Compound & Space group & System & Method & Remark & Compression modulus [GPa] & observed \\
\hline
Cd1 O8 Sc4 Zn1 & F$\bar{4}$3m & - & SevenNet-l3i5 (machine-learned potential) & - & 139 & - \\
C2 Mn1 Ni1 O6 & R$\bar{3}$ & - & DFT (PBEsol) & - & 126 & - \\
perovskite SrMoO$_{3}$ & Pm$\bar{3}$m & - & DFT (PBE) & - & 182 & - \\
wurtzite InP & - & - & revPBE+D3(BJ) & - & 67 & InP (F-43m): bulk modulus = 72.9 GPa \\
AlB2-type MgB$_{2}$ & - & - & SevenNet-0 (machine-learned potential) & - & 144 & bulk modulus = 155 GPa (hexagonal MgB2 (AlB2 type), powder, 300 K, synchrotron x-ray diffraction in diamond anvil cell) \\
HfWN2 & P-3m1 & - & MACE-MPA-0 (machine-learned potential) & - & 253 & - \\
Ba2 O6 Sn1 Zr1 & P4/mmm & keeping the Sr$_{2}$ZrSnO$_{6}$ lattice & SevenNet-l3i5 (machine-learned potential) & - & 179 & - \\
MgPb3S2Se2 & Cm & - & PET-OMAD-S (machine-learned potential) & - & 52 & - \\
ScAs & Fm-3m & on the lattice of YAs & SevenNet-0 (machine-learned potential) & - & 30 & - \\
ZrSi2Ge3 & Cm & - & PET-OMAD-S (machine-learned potential) & - & 75 & - \\
Ta1 Zr1 & P$\bar{3}$m1 & - & EAM (force field) & doubtful: it relaxed to a cell whose proportions differ from the given one's by over 8% & 111 & - \\
YScAlN3 & P3m1 & - & DFT (PBE) & - & 190 & - \\